* CdZnS2 (Cm): MACE-MPA-0 (machine-learned potential) V/N 23.0 Å3/atom
* tetragonal hafnium tantalum nitride (HfTa2N) (P4/nmm): DFT-PBEsol V/N 14.8 Å3/atom
* rhombohedral In2Al5P4As3 (R3m): DFT (LDA) V/N 22.3 Å3/atom
* moganite (silicon dioxide) (C2/c), (100)-plane biaxial strain: +3%: hybrid DFT (HSE06) (remark: doubtful) V/N 14.2 Å3/atom [expt.: unstrained SiO2 (C2/c): volume 12.67 Å³/atom (298 K, diffraction)]
* rhombohedral sodium lithium tin chloride (NaLiSn2Cl6) (R3): PET-MAD-S 1.6 (machine-learned potential) V/N 28.2 Å3/atom
* Ta2ZrSi3C6 (P3m1): DFT (r2SCAN) V/N 12.6 Å3/atom
* Ca2CuSi (Amm2): rev-vdW-DF2 V/N 24.0 Å3/atom
* Mo (Ibam): EAM (force field) (remark: doubtful: it relaxed to a cell whose proportions differ from the given one's by over 8%) V/N 16.9 Å3/atom [expt.: Mo (Im-3m): volume 15.59 Å³/atom (diffraction)]
* tetragonal Ir-Ni-Al-In compound Ir4Ni2AlIn5 (I4/mmm): MACE-MPA-0 (machine-learned potential) V/N 16.1 Å3/atom
* tetragonal Hf-Ti-In compound HfTi2In (P4/mmm): PET-MAD-S 1.6 (machine-learned potential) V/N 19.1 Å3/atom
* tetragonal CaCo2SiSb (I4mm), (001)-plane biaxial strain: -2.4%: DFT-PBEsol V/N 16.3 Å3/atom
* Ag2ZnSnS4 (Pc): HISS V/N 23.0 Å3/atom
* AlB7N8 (P3m1), +0.5% biaxial strain in the (0001) plane: DFT (r2SCAN) V/N 6.5 Å3/atom
* rhombohedral Ag2SnGeBr6 (R3), uniaxial strain ε = -4.5% along [0001]: DFT (r2SCAN) V/N 31.8 Å3/atom
* rhombohedral Ta-V-W compound Ta2V2W3 (R-3m): DFT-PBEsol V/N 15.4 Å3/atom
* hexagonal Zr-Ni-Cu compound ZrNi2Cu3 (P6/mmm): r²SCAN+rVV10 V/N 12.9 Å3/atom
* monoclinic magnesium mercury zinc oxide (MgHg2ZnO4) (Cm): MACE-MPA-0 (machine-learned potential) V/N 15.1 Å3/atom
* rhombohedral Ta2CSe2 (R-3m): r²SCAN+D3(BJ) V/N 17.3 Å3/atom
* BaAuZnGa2 (I-4m2): PET-MAD-S 1.6 (machine-learned potential) V/N 22.3 Å3/atom
* RuCuAl4 (P3m1): DFT (r2SCAN) V/N 14.6 Å3/atom
* cubic Mo-V-W compound MoVW2 (F-43m): DFT-PBEsol V/N 14.9 Å3/atom
* C15 TaV2, uniaxial strain ε = -2% along [110]: mBEEF V/N 14.6 Å3/atom [expt.: unstrained TaV2 (Fd-3m): volume 15.29 Å³/atom (diffraction)]
* tetragonal terbium silver telluride (TbAgTe2) (P-421m): r²SCANh V/N 30.1 Å3/atom
* hexagonal-diamond Ge (P63/mmc), +2.4% biaxial strain in the (0001) plane: MS-PBEl V/N 24.2 Å3/atom [expt.: unstrained Ge (Fd-3m): volume 22.63 Å³/atom (298 K, diffraction)]
* SnSi4O9 (C2): HISS V/N 11.0 Å3/atom
* tetragonal Ti-Au-Cu compound Ti4AuCu (P4/mmm): PET-OMat-S (machine-learned potential) V/N 16.3 Å3/atom
* KLiTlSb (R3m): WC V/N 31.4 Å3/atom
* orthorhombic tin germanide (Sn2Ge3) (Imm2): r²SCAN+rVV10 V/N 27.3 Å3/atom
* trigonal potassium lithium palladium chloride (KLiPdCl6) (P312): PET-OMat-S (machine-learned potential) V/N 27.8 Å3/atom
* MoTiSiC3 (P3m1): MACE-MPA-0 (machine-learned potential) V/N 12.0 Å3/atom
* cubic Sc-Zn-In compound Sc2ZnIn (Fm-3m): DFT (r2SCAN) V/N 20.5 Å3/atom
* KIBr2 (P63/mmc): DFT (r2SCAN) V/N 48.7 Å3/atom